Task: estimate the r2SCAN+U result for γ-Fe$_{2}$WO$_{6}$.
Answer: logarithmic volume derivative of the magnetic moment 0.08 and bulk modulus 206 GPa

Q: What does DFT-r2SCAN give for Y$_{3}$CoNi$_{8}$ (space group R-3m)?
A: The logarithmic volume derivative of the magnetic moment is 2.28 and the bulk modulus is 135 GPa.

Task: estimate the DFT-r2SCAN result for Mn$_{7}$InN$_{2}$ (space group P4/mmm).
Answer: logarithmic volume derivative of the magnetic moment 0.75 and bulk modulus 107 GPa

Q: What does DFT-r2SCAN give for Zr$_{3}$Ti$_{2}$Pt$_{3}$ (space group P6$_{3}$/mcm)?
A: The logarithmic volume derivative of the magnetic moment is 3.28 and the bulk modulus is 162 GPa.

Task: estimate the DFT-r2SCAN result for Sc$_{4}$CoPd$_{2}$Ag (space group R-3m).
Answer: logarithmic volume derivative of the magnetic moment 1.63 and bulk modulus 105 GPa

Q: What does DFT-r2SCAN give for ε-FeSi (space group P213)?
A: The logarithmic volume derivative of the magnetic moment is 2.72 and the bulk modulus is 196 GPa.
In experiments on it, the bulk modulus is 184.7 GPa (B20, powder, 300 K, X-ray diffraction in diamond anvil cell).

Task: estimate the DFT-r2SCAN result for Ni$_{4}$Pt$_{5}$ (space group I4/mmm).
Answer: logarithmic volume derivative of the magnetic moment 0.93 and bulk modulus 226 GPa

Q: What does DFT-r2SCAN give for Ti$_{3}$Ga$_{2}$Sn (space group Cmmm)?
A: The logarithmic volume derivative of the magnetic moment is 11.6 and the bulk modulus is 111 GPa.

Q: What does DFT-r2SCAN give for Ti$_{6}$Pb$_{2}$O (space group P-3m1)?
A: The logarithmic volume derivative of the magnetic moment is 7.53 and the bulk modulus is 115 GPa.

Q: What does DFT-r2SCAN give for orthorhombic MnCoSi?
A: The logarithmic volume derivative of the magnetic moment is 0.55 and the bulk modulus is 162 GPa.

Task: estimate the r2SCAN+U result for Bi$_{2}$MnIrO$_{8}$ (space group Cmmm).
Answer: logarithmic volume derivative of the magnetic moment 1.58 and bulk modulus 120 GPa

Task: estimate the DFT-r2SCAN result for Ti$_{6}$RuSi$_{2}$ (space group P-62m).
Answer: logarithmic volume derivative of the magnetic moment 11.5 and bulk modulus 143 GPa

Q: What does DFT-r2SCAN give for Co$_{3}$FeS$_{4}$ (space group P-43m)?
A: The logarithmic volume derivative of the magnetic moment is 0.62 and the bulk modulus is 44.3 GPa.

Task: estimate the DFT-r2SCAN result for CrMnB (space group Fddd).
Answer: logarithmic volume derivative of the magnetic moment 2.59 and bulk modulus 216 GPa

Q: What does DFT-r2SCAN give for CrTi$_{3}$S$_{6}$ (space group R-3)?
A: The logarithmic volume derivative of the magnetic moment is 1.08 and the bulk modulus is 62.6 GPa.

Q: What does DFT-r2SCAN give for ScTaCoRu (space group P4mm)?
A: The logarithmic volume derivative of the magnetic moment is 1.77 and the bulk modulus is 164 GPa.

Task: estimate the DFT-r2SCAN result for La$_{2}$YMnS$_{5}$ (space group Cmc2$_{1}$).
Answer: logarithmic volume derivative of the magnetic moment 0.14 and bulk modulus 70.7 GPa

Task: estimate the DFT-r2SCAN result for Cu$_{3}$V(PO$_{4}$)$_{4}$ (space group Pm).
Answer: logarithmic volume derivative of the magnetic moment -0.02 and bulk modulus 58.3 GPa

Task: estimate the DFT-r2SCAN result for Ta$_{6}$VMo$_{5}$ (space group Immm).
Answer: logarithmic volume derivative of the magnetic moment 2.31 and bulk modulus 227 GPa

Q: What does DFT-r2SCAN give for Fe$_{2}$Rh$_{4}$InAl (space group P4/mmm)?
A: The logarithmic volume derivative of the magnetic moment is 0.39 and the bulk modulus is 202 GPa.

Task: estimate the DFT-r2SCAN result for BaLa$_{3}$(BO$_{3}$)$_{4}$ (space group R32).
Answer: logarithmic volume derivative of the magnetic moment 0.17 and bulk modulus 89.4 GPa

Task: estimate the DFT-r2SCAN result for Y$_{6}$Si$_{2}$C (space group P2$_{1}$/c).
Answer: logarithmic volume derivative of the magnetic moment -0.40 and bulk modulus 63.8 GPa

Q: What does DFT-r2SCAN give for CoPtZn2 (space group Fm-3m)?
A: The logarithmic volume derivative of the magnetic moment is 0.98 and the bulk modulus is 160 GPa.

Q: What does r2SCAN+U give for 12R-Rb$_{2}$LiFeF$_{6}$ (space group R-3m)?
A: The logarithmic volume derivative of the magnetic moment is 0.00 and the bulk modulus is 45.7 GPa.